{"compound": "Cu6SnMoSe4S4", "space_group": "Imm2", "method": "PBEsol", "V/N [A^3/atom]": 20.5}
{"compound": "ordered Cd0.25Zn0.75Te", "space_group": "Pmm2", "method": "HSE06", "V/N [A^3/atom]": 30.5}
{"compound": "MgCO3", "space_group": "P321", "system": "-2% uniaxial strain along [0001]", "method": "PET-MAD-S 1.6 (machine-learned potential)", "V/N [A^3/atom]": 9.3, "observed": "unstrained MgCO3 (R-3c): volume 9.31 Å³/atom (297 K, diffraction)"}
{"compound": "Ta-Ti-Au compound TaTi3Au2", "space_group": "Amm2", "method": "vdW-DF-cx", "V/N [A^3/atom]": 16.8}
{"compound": "Ag-In compound Ag3In", "space_group": "P6_3/mmc", "method": "PBEsol", "V/N [A^3/atom]": 17.7, "observed": "Ag3In (Pm-3m): volume 17.79 Å³/atom (diffraction)"}
{"compound": "yttrium scandium sulfide YScS3", "space_group": "C2/m", "method": "r²SCAN+rVV10", "V/N [A^3/atom]": 23.3}
{"compound": "barium tungsten fluoride BaWF6", "space_group": "Fm-3m", "method": "PET-MAD-S 1.6 (machine-learned potential)", "V/N [A^3/atom]": 24.0}
{"compound": "Hf2TiS4Se2", "space_group": "P3m1", "method": "SevenNet-l3i5+D3(BJ) (machine-learned potential)", "V/N [A^3/atom]": 21.4}